DFT results

Crystal; Space group; Case; experimental value; Theory; Remark; Result
Zr5NbC2N4; Amm2, no. 38; -; -; MACE-MPA-0 (machine-learned potential); -; atomic volume 13.3 Å³/atom
B2AlInPAs3; Cm, no. 8; -; -; SevenNet-0 (machine-learned potential); -; atomic volume 18.8 Å³/atom
Mg2SiSn; I4/mmm, no. 139; -; -; r2SCAN; -; formation energy per atom 0.08 eV atom⁻¹
CaReF6; R-3; -; -; PBEsol; -; "C44 11.91 GPa; highest spin moment of any atom 1.702 μ_B; Poisson's ratio from the Hill-averaged bulk and shear moduli 0.013; longitudinal wave velocity of the polycrystalline aggregate 2.290 km/s; isotropic aggregate V_S 1.609 km/s; θ_D from the mean sound velocity 198.1 K"
stannite Cu2CdSiTe4; I-42m; -; -; r2SCAN; -; softest optical mode frequency at q = 0 (negative if unstable) 44.70 cm-1
Cd4PbS4Se; R3m; -; -; HISS; -; calculated E_g (direct) 2.401 eV
Mg3BN3; P4/mmm, no. 123; -; Mg3BN3 (P63/mmc): volume 12.46 Å³/atom (diffraction); r2SCAN; -; atomic volume 10.6 Å³/atom
HfSSe; P-3m1; -; -; rVV10; -; formation energy per atom -1.49 eV atom⁻¹
In4Al3As2Sb5; R3m, no. 160; +3% uniaxial strain along [0001]; -; PBEsol; without LO-TO splitting; highest optical phonon frequency at Γ 331 cm-1
NiCu4; I4/m, no. 87; -; -; optPBE-vdW; -; density of states within about 0.2 eV of the Fermi energy 0.436 states/eV per atom
HfSi3C4; P-4m2, no. 115; -; -; r2SCAN; without LO-TO splitting; highest optical phonon frequency at Γ 865 cm-1
Lu4Si3GeS4; I-42m, no. 121; -; -; r2SCAN; -; formation energy per atom -1.41 eV atom⁻¹
Lu4CS2; Cmmm, no. 65; -; -; r2SCAN; -; formation energy per atom -1.48 eV atom⁻¹
MgBeZn2Se4; P3m1, no. 156; -; -; MS1; -; atomic volume 22.5 Å³/atom
Nb2TiSiC4; P3m1, no. 156; -; -; HSE06; -; "VRH shear modulus G 56.36 GPa; isotropic Young's modulus in the Voigt–Reuss–Hill (VRH) scheme 154.5 GPa; C11 307.1 GPa; C12 141.8 GPa; C13 173.9 GPa; C33 217.5 GPa"
YTiAu2Ge2; P3m1; -; -; PBEsol; -; atomic volume 18.5 Å³/atom
HfTiLi; P4/nmm; -; -; PBEsol; -; softest optical mode frequency at q = 0 (negative if unstable) 55.95 cm-1
Y4Cu4O4SSe3; P4mm; -; -; PBEsol; -; CBM effective mass 0.25 m0
BaLi2HfSe3S; Cm; -; -; r2SCAN; -; B_0 34 GPa
Li4ZrS4; I-42m, no. 121; -; -; HSE06; -; CBM effective mass 0.71 m0
Ca2AlNbO6; I4/m, no. 87; -; -; optPBE-vdW; doubtful; m_h* (harmonic average over directions) 1.893 m0
Ba6ZrSe8; Fm-3m; -; -; PBEsol; -; B_0 38 GPa
Ti4Co3Cu; Pmmm, no. 47; +3% shear strain between [100] and [010]; -; EAM (force field); -; softest optical mode frequency at q = 0 (negative if unstable) 18.83 cm-1
TiMoCN; P31m, no. 157; -; -; PET-OMAD-S (machine-learned potential); without LO-TO splitting; highest optical phonon frequency at Γ 770 cm-1
HgCd4STe4; R3m; -; -; PET-MAD-S 1.6 (machine-learned potential); -; "VRH shear modulus G 12.61 GPa; isotropic Young's modulus in the Voigt–Reuss–Hill (VRH) scheme 34.30 GPa; C11 61.46 GPa; C12 30.89 GPa; C13 28.25 GPa; C33 69.10 GPa"
Ga3B2P3Sb2; R3m, no. 160; +1% biaxial strain in the (0001) plane; -; HSE06; -; calculated band-gap energy 0.00 eV
NaZnAsO4; I-4, no. 82; -; -; r2SCAN; without LO-TO splitting; highest optical phonon frequency at Γ 839 cm-1
TaRh2Al; P4/mmm, no. 123; -; -; HSE06; -; atomic volume 14.3 Å³/atom
CsSrH2F; P4/mmm, no. 123; at 0.5 GPa; -; BEEF-vdW; -; softest optical mode frequency at q = 0 (negative if unstable) 60.22 cm-1
TaP; I4_1md, no. 109; -1.6% uniaxial strain along [110]; -; r2SCAN; -; softest optical mode frequency at q = 0 (negative if unstable) 142.1 cm-1
Cd3ZnS3Te; P3m1, no. 156; -; -; r2SCAN+D4; -; atomic volume 25.8 Å³/atom
CsAlTe2; C2/c, no. 15; -; -; LDA; -; atomic volume 37.8 Å³/atom